zircon-type holmium orthovanadate; GGA-PBE; bulk modulus B0: 131 GPa; vs measured: bulk modulus 143 GPa (powder, high-pressure X-ray diffraction in argon)
cubic indium oxide; PBEsol, at 300 K with vibrations, on the crystal relaxed again in that; atomic volume: 13.2 A^3/atom; vs measured: volume 12.94 Å³/atom (diffraction)
Lu5In3 (P63/mcm); HSE06+D3; atomic volume: 26.0 A^3/atom
Pb4Ga4GeS12 (P-42_1c); HSE06 hybrid DFT; cell parameter a: 12.848 Å; c lattice constant: 6.264 Å; vs measured: a = 12.673, c = 6.128 Å (293 K, diffraction)
Pd2TiIn (Fm-3m); r2SCAN meta-GGA; ΔEf: -0.61 eV per atom
Na2WO4 (Fd-3m); PBE+D3; cell parameter a: 9.122 Å; vs measured: a = 9.122 Å (cubic spinel, ceramic, 300 K, powder XRD)
olivine lithium magnesium phosphate; RPBE; ΔEf: -2.38 eV per atom
tetragonal potassium azide, with r2SCAN cell and atomic positions; r2SCAN with independent particles and r2SCAN's gap; optical permittivity ε_opt: 3.22; vs measured: electronic permittivity 2.3
FeB-type thorium monosilicide; rev-vdW-DF2; ΔEf: -0.69 eV per atom; vs measured: formation enthalpy -126 kJ/mol (298 K)
cubic ceria; revPBE+D3 (remark: of the electrons alone, at long wavelengths); RI: 2.79; n_max − n_min: 0.000; vs measured: refractive index 2.2 (fluorite, infrared)
CdCl2-type nickel iodide; revTPSS (remark: it relaxed far from the starting structure); cell parameter a: 3.912 Å; c lattice constant: 25.809 Å; vs measured: a = 3.927 Å (CdCl2 type)
malayaite (CaSnSiO5); PBE0 (remark: of the electrons alone, at long wavelengths); RI: 1.76; n_max − n_min: 0.0446; vs measured: refractive index 1.784 (malayaite, at 589 nm, single value given for biaxial mineral)
CTGS (CTGS); PBE0; atomic volume: 12.4 A^3/atom; vs measured: volume 12.35 Å³/atom (diffraction)
stibnite antimony trisulfide (Pnma); optB86b-vdW; bulk modulus B0: 31 GPa; vs measured: bulk modulus 26.9 GPa (pressure-volume equation of state)
B20 chromium monosilicide; r2SCAN+D4; cell parameter a: 4.602 Å; vs measured: a = 4.62 Å (B20 (FeSi type))
stannite-type copper cobalt tin sulfide; LAK; ΔEf: -0.53 eV per atom
AlB2-type manganese diboride; rev-vdW-DF2 (remark: in its own antiferromagnetic order); total magnetic moment per atom: 0.00 μ_B/atom; vs measured: saturation moment per atom 0.0833 μB (AlB2 type, bulk magnetic measurements)
magnesium oxide (MgO); GGA-PBE; aggregate shear modulus: 117 GPa; isotropic modulus of elasticity E: 279 GPa; ν (polycrystalline): 0.189; elastic tensor component C11: 268 GPa; elastic tensor component C12: 90.2 GPa; elastic tensor component C13: 90.2 GPa; vs measured: shear modulus 129 GPa (isotropic-solid value), Young's modulus 315 GPa (ceramic, 298 K, typical value), Poisson's ratio 0.18 (295 K, Voigt-Reuss-Hill average of measured elastic constants), C11 293 GPa (single crystal), C12 95.36 GPa
RbSc(SeO3)2 (P6_3mc), with r2SCAN cell and atomic positions; an optimally tuned hybrid with spin-orbit coupling; calculated lowest direct bandgap: 7.29 eV; vs measured: optical gap 4.9 eV (298 K, UV-vis diffuse reflectance)
delafossite cuprous ferrite; revTPSS; ΔEf: -0.85 eV per atom; vs measured: formation enthalpy -512.9 kJ/mol (298 K, Kubaschewski's thermochemical tables)
B2 LaMg (Pm-3m); r2SCAN meta-GGA; atomic volume: 31.5 A^3/atom; vs measured: volume 31.17 Å³/atom (diffraction)
zinc selenide (ZnSe); GGA-PBEsol; atomic volume: 22.4 A^3/atom; vs measured: volume 22.76 Å³/atom (diffraction)
spinel cadmium chromium selenide; HSE06+D3 (remark: D3 may have made this false); bulk modulus B0: 83 GPa; vs measured: bulk modulus 81 GPa (powder, 300 K, synchrotron XRD in helium)
tetragonal cerium dicarbide (I4/mmm); r2SCAN+D3; cell parameter a: 3.789 Å; c lattice constant: 6.367 Å; vs measured: a = 3.878, c = 6.488 Å (diffraction)